DFT results

Compound, Symmetry, System, observed, Method, Remark, Result
Pt₂NiSi₆, "P3̄m1, #164", -, -, LAK, doubtful: it includes the strain energy of another functional's geometry, formation energy -0.3 eV/atom
FeCo₉, "Amm2, #38", -2% [010] uniaxial strain, -, PET-OMat-S (machine-learned potential), -, "energy relative to the unstrained cell 3.499 meV/atom; uniaxial stress, positive in tension -5.347 GPa"
Fe₄Co, "R3̄m, #166", -3.6% (0001) biaxial strain, -, DFT (PBEsol), doubtful, volume 9 Å³/atom
PbSnO₂, "Pma2, #28", +2% (001) biaxial strain, -, LAK, "doubtful: the k-points may have missed a band edge, or a crossing of bands", computed smallest direct gap 2.382 eV
ordered PbS₀.₂Se₀.₄Te₀.₄, "R3m, #160", -1.2% (0001) biaxial strain, -, HSE06 hybrid DFT, -, computed smallest direct gap 0.792 eV
TaVC₂, "P6̄m2, #187", -, -, DFT (PBE), -, volume 10 Å³/atom
kalsilite (KAlSiO4), P63, -2% biaxial strain in the (0001) plane, -, DFT (PBE), -, "energy relative to the unstrained cell 4.173 meV/atom; mean in-plane stress, positive in tension -2.373 GPa"
PtCuSn2, Pnnm, "+3% biaxial strain in the (001) plane, other dimensions held", -, DFT-LDA, -, density of states within about 0.2 eV of the Fermi level 0.416 states/eV per atom
ZrGeSi₂O₈, "P2/m, #10", -, -, DFT-LDA, -, hole mass (harmonic mean over directions) 1.601 m_e
Ge₂BiSc₃Te₈, "Pm, #6", -, -, DFT (PBEsol), -, formation energy -0.5 eV/atom
ordered InAs₀.₅P₀.₅, "P4̄m2, #115", -, -, DFT (PBEsol), -, volume 21 Å³/atom
IrCo₃GeSi₃, "R3, #146", at 3 gigapascals, -, DFT (PBEsol), -, lattice constant a 6.351 Å; lattice constant c 7.886 Å; density 9.511 g/cm³; mean distance to the nearest neighbour 2.339 Å; shortest distance from Si to its first shell of neighbours 2.327 Å; longest distance from Si to its first shell of neighbours 2.919 Å
Ba₄Bi₃, "I4̄3d, #220", -1.5% (111) biaxial strain, unstrained Ba4Bi3 (I-43d): volume = 41.94 Å³/atom (diffraction), DFT (PBEsol), -, volume 41 Å³/atom
NbMo₃, "Pm3̄m, #221", -, -, MACE-MPA-0 (machine-learned potential), -, volume 17 Å³/atom
CaPb₃Se₂S₂, "P4/mmm, #123", -, -, DFT (PBEsol), -, density 6.952 g/cm³; mean distance to the nearest neighbour 2.975 Å; lattice constant a 5.950 Å; lattice constant c 5.963 Å; mean distance from the Pb site to its 6 nearest neighbours 2.977 Å
IrNiSi, "F4̄3m, #216", -, -, DFT (PBEsol), -, density of states within about 0.2 eV of the Fermi level 0.810 states/eV per atom; mean Fermi velocity 3.628 10⁵ m/s
Ge, -, sheet, -, DFT (PBE), without LO-TO splitting, highest zone-center phonon 317 cm-1
trigonal trimagnesium dibismuthide, -, -, -, vdW-DF-C09, -, volume 28 Å³/atom
Ru₂Rh, "Cmcm, #63", -2% (100) biaxial strain, -, PET-OMAD-S (machine-learned potential), -, "energy relative to the unstrained cell 22.39 meV/atom; mean in-plane stress, positive in tension -13.82 GPa"
CoGeH3, Cmcm, on the lattice of CoSnH3, -, rev-vdW-DF2, -, computed band gap 0.0 eV
ordered Zr₀.₅Ti₀.₅Ge₀.₅Si₁.₅, "C2, #5", -, -, DFT-LDA, -, lattice constant a 4.940 Å; lattice constant b 8.439 Å; lattice constant c 5.009 Å; density 5.407 g/cm³; mean distance to the nearest neighbour 2.590 Å; β of the conventional cell 119.5 °
RuCu₂, "Fm3̄m, #225", -, -, DFT (PBE), -, volume 16 Å³/atom
Pt₆Ge₂Si, "P6̄, #174", "(112̄0) plane strained biaxially by -2.4%, remaining dimensions unchanged", -, DFT (PBEsol), -, "density of states within about 0.2 eV of the Fermi level 0.187 states/eV per atom; energy relative to the unstrained cell 25.74 meV/atom; mean in-plane stress, positive in tension -12.36 GPa"
Mg₂ZnO₃, "P3̄m1, #164", "-3.6% [0001] uniaxial strain, lateral dimensions fixed", -, DFT (PBE), -, "energy relative to the unstrained cell 13.24 meV/atom; uniaxial stress, positive in tension -11.85 GPa"
cubic perovskite yttrium monoaluminate, -, -, -, MS2, -, hole mass (harmonic mean over directions) 0.740 m_e
LaFe₄P₁₂, "Im3̄, #204", +2.25% (001) biaxial strain, unstrained LaFe4P12 (Im-3): volume = 14.13 Å³/atom (diffraction), r2SCAN+rVV10, -, volume 14 Å³/atom
anti-Ruddlesden-Popper Sr₄Sb₂O, -, -, -, DFT (PBEsol), -, hole mass (harmonic mean over directions) 0.261 m_e
NaYC2O6, C2, -, -, MACE-MPA-0 (machine-learned potential), -, lowest optical phonon at the zone centre (negative if imaginary) 96.80 cm⁻¹
LaBiS₂Cl₂, "R3m, #160", at 6 gigapascals, -, DFT (PBE), -, volume 25 Å³/atom
ordered In₀.₅Ga₀.₂₅Al₀.₂₅N, "P3m1, #156", -, -, DFT (PBE), -, volume 14 Å³/atom
Co₃Ag, "Imm2, #44", "[001], [010] shear strain component = +1.5%", -, EAM (force field), -, energy relative to the unstrained cell 0.077 meV/atom; shear stress 0.139 GPa
Sr2Hf7O16, R-3, "-2.25% biaxial strain in the (0001) plane, other dimensions held", -, DFT (PBE), -, "energy relative to the unstrained cell 18.92 meV/atom; mean in-plane stress, positive in tension -10.79 GPa"